DFT results

[r2SCAN] tetragonal Cs2VCl5Br (I4mm): theoretical density = 3.421 g/cm^3, ⟨d_NN⟩ = 2.640 Å, a-axis lattice constant = 7.349 Å, lattice parameter c = 10.31 Å, mean bond length between the Cs site and its 12 nearest neighbours = 3.674 Å
[PBEsol] MnFe2Al4 (R-3m) (remark: not the ground state): theoretical density = 4.945 g/cm^3, ⟨d_NN⟩ = 2.433 Å, a-axis lattice constant = 4.132 Å, lattice parameter c = 18.71 Å, mean bond length between the Fe site and its 11 nearest neighbours = 2.569 Å
[HSE06] orthorhombic MgNb2O5 (Cmcm): theoretical density = 4.879 g/cm^3, ⟨d_NN⟩ = 1.959 Å, a-axis lattice constant = 3.714 Å, b lattice parameter = 10.88 Å, lattice parameter c = 9.778 Å, mean bond length between the Nb site and its 6 nearest neighbours = 2.122 Å
[r2SCAN] cubic NaSrHfBiO6 (F-43m): theoretical density = 7.109 g/cm^3, a-axis lattice constant = 8.218 Å
[r2SCAN] SnPb2STe2 (Imm2): theoretical density = 7.216 g/cm^3, ⟨d_NN⟩ = 3.040 Å, a-axis lattice constant = 4.435 Å, b lattice parameter = 6.317 Å, lattice parameter c = 13.48 Å, mean bond length between the Pb site and its 6 nearest neighbours = 3.194 Å
[HSE06] orthorhombic Zn4SeSTe2 (Ama2): theoretical density = 5.204 g/cm^3, ⟨d_NN⟩ = 2.449 Å, a-axis lattice constant = 8.284 Å, b lattice parameter = 8.279 Å, lattice parameter c = 11.68 Å
[PBEsol] tetragonal Cs2RbSbF6 (I4/m): theoretical density = 4.393 g/cm^3, ⟨d_NN⟩ = 2.419 Å, a-axis lattice constant = 6.726 Å, lattice parameter c = 9.809 Å, mean bond length between the Sb site and its 6 nearest neighbours = 2.206 Å
[HSE06] rhombohedral Cs2SrTe2O8 (R-3m): theoretical density = 4.716 g/cm^3, ⟨d_NN⟩ = 2.024 Å, a-axis lattice constant = 6.216 Å
[PBEsol] tetragonal Sc2RePt3Si4 (P-4m2): theoretical density = 10.01 g/cm^3, ⟨d_NN⟩ = 2.512 Å, a-axis lattice constant = 4.066 Å, lattice parameter c = 9.772 Å, mean bond length between the Sc site and its 16 nearest neighbours = 3.141 Å
[r2SCAN] tetragonal GeSc2Te4 (I-4m2): theoretical density = 5.472 g/cm^3, ⟨d_NN⟩ = 2.906 Å, a-axis lattice constant = 5.907 Å, lattice parameter c = 11.71 Å, mean bond length between the Sc site and its 6 nearest neighbours = 2.935 Å
[HSE06] SnSeTe (I212121): theoretical density = 4.818 g/cm^3, ⟨d_NN⟩ = 2.618 Å, a-axis lattice constant = 6.271 Å, b lattice parameter = 6.619 Å, lattice parameter c = 10.80 Å, mean bond length between the Sn site and its 4 nearest neighbours = 2.651 Å
[r2SCAN] trigonal RuCoPbO6 (P-31c): theoretical density = 7.139 g/cm^3, ⟨d_NN⟩ = 1.926 Å, a-axis lattice constant = 5.045 Å, lattice parameter c = 9.774 Å
[PBEsol] tetragonal Pb2Hg3Te5 (I-4m2): theoretical density = 7.016 g/cm^3, ⟨d_NN⟩ = 2.892 Å, a-axis lattice constant = 4.730 Å, lattice parameter c = 35.00 Å, mean bond length between the Pb site and its 4 nearest neighbours = 3.114 Å
[HSE06] cubic Cs2InBiBr6 (Fm-3m), under biaxial strain of +1% in the (001) plane: theoretical density = 4.131 g/cm^3, ⟨d_NN⟩ = 3.158 Å, shortest Bi–X distance (X in the first shell) = 2.855 Å, maximum distance from Bi to its first-shell neighbors = 2.869 Å, perpendicular strain ε_⊥ along the (001) normal = -0.233 %
[r2SCAN] monoclinic Sn3Zn3SeTe5 (P2/m): theoretical density = 6.531 g/cm^3, ⟨d_NN⟩ = 2.868 Å, a-axis lattice constant = 7.308 Å, b lattice parameter = 4.279 Å, lattice parameter c = 10.32 Å, β (conventional cell) = 91.69 °
[rev-vdW-DF2] orthorhombic CrSBr (Pmmn): theoretical density = 4.115 g/cm^3, ⟨d_NN⟩ = 2.422 Å, a-axis lattice constant = 3.521 Å, b lattice parameter = 4.707 Å, lattice parameter c = 7.985 Å, mean bond length between the Br site and its 2 nearest neighbours = 2.507 Å; vs experimental value: density 4.148 g/cm³ (single crystal, 100 K, single-crystal XRD), a = 3.513, b = 4.746, c = 7.917 Å (single crystal, 15 K, synchrotron single-crystal X-ray diffraction, on the paper's own axes)
[r2SCAN] rhombohedral InGa2BSb4 (R3m): theoretical density = 5.645 g/cm^3, ⟨d_NN⟩ = 2.545 Å, a-axis lattice constant = 4.258 Å, lattice parameter c = 42.26 Å, mean distance between the Sb site and its first-shell neighbors = 2.623 Å
[HSE06] tetragonal Na2LaYS4 (I-4m2): theoretical density = 3.491 g/cm^3, ⟨d_NN⟩ = 2.785 Å, a-axis lattice constant = 5.655 Å, lattice parameter c = 11.96 Å, mean bond length between the Na site and its 6 nearest neighbours = 2.953 Å
[PBEsol] trigonal CoNiIr (P3m1): theoretical density = 14.32 g/cm^3, ⟨d_NN⟩ = 2.484 Å, a-axis lattice constant = 2.600 Å, lattice parameter c = 6.137 Å, mean bond length between the Ir site and its 12 nearest neighbours = 2.592 Å
[r2SCAN] orthorhombic SrNiGa2 (Cmcm): theoretical density = 5.829 g/cm^3, ⟨d_NN⟩ = 2.625 Å, a-axis lattice constant = 4.391 Å, b lattice parameter = 17.03 Å, lattice parameter c = 4.356 Å, mean distance between the Ga site and its first-shell neighbors = 2.499 Å
[HSE06] Li2MgSnS4 (I-4): theoretical density = 2.666 g/cm^3, ⟨d_NN⟩ = 2.416 Å, a-axis lattice constant = 5.673 Å, lattice parameter c = 11.04 Å, mean bond length between the Sn site and its 4 nearest neighbours = 2.397 Å
[PBEsol] cubic Pd7Ni (Fm-3m), (111)-layered antiferromagnetic order: theoretical density = 11.82 g/cm^3, ⟨d_NN⟩ = 2.711 Å
[r2SCAN] tetragonal Sr4In2P (I41/amd): theoretical density = 3.862 g/cm^3, ⟨d_NN⟩ = 3.071 Å, a-axis lattice constant = 5.704 Å, lattice parameter c = 32.31 Å, mean bond length between the P site and its 6 nearest neighbours = 2.873 Å
[r2SCAN] tetragonal Ta3Ti3In2 (I4mm): theoretical density = 10.33 g/cm^3, ⟨d_NN⟩ = 2.832 Å, a-axis lattice constant = 4.778 Å, lattice parameter c = 12.90 Å, mean bond length between the Ti site and its 9 nearest neighbours = 2.892 Å
[r2SCAN] MgWSe4 (P2/c): theoretical density = 6.123 g/cm^3, ⟨d_NN⟩ = 2.459 Å, a-axis lattice constant = 5.928 Å, b lattice parameter = 7.591 Å, lattice parameter c = 6.317 Å, β (conventional cell) = 90.64 °
[PBEsol] monoclinic Zn7S5Se2 (C2/m): theoretical density = 5.548 g/cm^3, ⟨d_NN⟩ = 2.465 Å, a-axis lattice constant = 15.72 Å, b lattice parameter = 3.590 Å, lattice parameter c = 8.876 Å, β (conventional cell) = 112.0 °
[rev-vdW-DF2] monoclinic CuGaTe2 (Pm): theoretical density = 6.247 g/cm^3, ⟨d_NN⟩ = 2.664 Å, a-axis lattice constant = 4.191 Å, b lattice parameter = 4.153 Å, lattice parameter c = 5.937 Å, β (conventional cell) = 92.22 °; vs experimental value: CuGaTe2 (chalcopyrite, I-42d): density 5.95 g/cm³ (298 K)
[r2SCAN] tetragonal HfMn2Ga5 (I4/mmm), (100)-layered antiferromagnetic order: theoretical density = 8.464 g/cm^3, ⟨d_NN⟩ = 2.675 Å
[rev-vdW-DF2] trigonal Ta2Re2Se5Te3 (P3m1): theoretical density = 9.111 g/cm^3, ⟨d_NN⟩ = 2.627 Å, a-axis lattice constant = 3.499 Å, lattice parameter c = 25.98 Å, mean bond length between the Ta site and its 6 nearest neighbours = 2.653 Å
[r2SCAN] Al2NbB4 (Immm): theoretical density = 4.707 g/cm^3, ⟨d_NN⟩ = 2.000 Å, a-axis lattice constant = 3.053 Å, b lattice parameter = 3.450 Å, lattice parameter c = 12.73 Å, mean bond length between the Al site and its 7 nearest neighbours = 2.307 Å
[r2SCAN+D3(BJ)] V2TiReS8 (Pm): theoretical density = 4.668 g/cm^3, ⟨d_NN⟩ = 2.352 Å, a-axis lattice constant = 6.344 Å, b lattice parameter = 12.06 Å, lattice parameter c = 6.356 Å, β (conventional cell) = 119.9 °
[r2SCAN] tetragonal Sr2ZrPdO6 (P4/mmm), P4/mmm ordered phase, 33% dissimilar pairs: theoretical density = 5.806 g/cm^3, ⟨d_NN⟩ = 2.161 Å